DFT results

Sc4Ti4N7 (R3m)
functional: r2SCAN
K<sub>0</sub>: 226 GPa

In4As3S (I-42m)
functional: r²SCAN+rVV10
formation enthalpy: -0.34 eV per atom

V<sub>6</sub>In<sub>5</sub>AgO<sub>24</sub> (P-1)
functional: r²SCAN+U
shear modulus of elasticity: 42 GPa
E-modulus: 108 GPa

Al<sub>4</sub>Cu<sub>9</sub>Ba (R-3m)
functional: r2SCAN
calculated band gap E<sub>g</sub>: 0.00 eV

Zr<sub>15</sub>Mg<sub>31</sub>Pb<sub>2</sub>O<sub>64</sub> (Pm)
functional: r2SCAN
mean atomic volume: 13.1 Å^3/atom

(1 1 0) ordered In<sub>0.25</sub>Al<sub>0.75</sub>N surface (Pmn2<sub>1</sub>)
functional: r2SCAN
surface energy γ: 2.14 J/m2

Hg<sub>3</sub>AsS<sub>4</sub>Cl (P6<sub>3</sub>mc)
functional: r²SCAN+rVV10
shear modulus of elasticity: 17 GPa
E-modulus: 44 GPa

Ir<sub>2</sub>PtBi<sub>2</sub>Te<sub>4</sub> (P-3m1)
functional: r²SCAN+rVV10
shear modulus of elasticity: 21 GPa
E-modulus: 57 GPa

Y<sub>7</sub>CaSi<sub>8</sub>Te<sub>24</sub> (R3)
functional: RPBE
remark: on (0001)
RPBE potential of zero charge U<sub>PZC</sub>: 0.89 V
RPBE electric double-layer capacitance: 11.5 μF/cm²

β-indium(II) selenide (P6<sub>3</sub>/mmc)
functional: HSE06
calculated smallest valence-to-conduction band separation at the same k-point: 1.08 eV
calculated band gap including spin-orbit coupling: 1.05 eV
measured: band gap 1.34 eV (single crystal, 17 K, optical absorption edge), band gap 1.34 eV (as the energy of the lowest free exciton, at 17 K, by optical absorption, on a single crystal)

Al<sub>3</sub>In<sub>3</sub>SiS<sub>8</sub> (P222)
functional: r²SCAN+rVV10
shear modulus of elasticity: 21 GPa
E-modulus: 53 GPa

FeCo2Ge4 (C2/m), (31-1) surface
functional: r2SCAN
work function Φ: 4.57 eV

monoclinic Ni<sub>4</sub>B<sub>3</sub>
functional: r2SCAN
mass per unit volume: 7.60 g/cm^3
energy relative to competing phases: -16 meV atom⁻¹
cohesion energy: 5.59 eV per atom
total DOS at the Fermi energy: 0.39 per eV per atom
measured: density 7.43 g/cm³ (monoclinic, theoretical density from lattice)

Os<sub>5</sub>Gd<sub>2</sub>NaSi<sub>5</sub> (P4/nmm)
functional: r2SCAN
formation enthalpy: -0.49 eV per atom

(0001) Al<sub>2</sub>PbS<sub>3</sub> surface (P-3m1)
functional: r2SCAN
work function Φ: 2.82 eV

ScYLaSrO<sub>5</sub>Cl (Pcca)
functional: r²SCAN+rVV10
total magnetic moment per atom: 0.00 Bohr magnetons per atom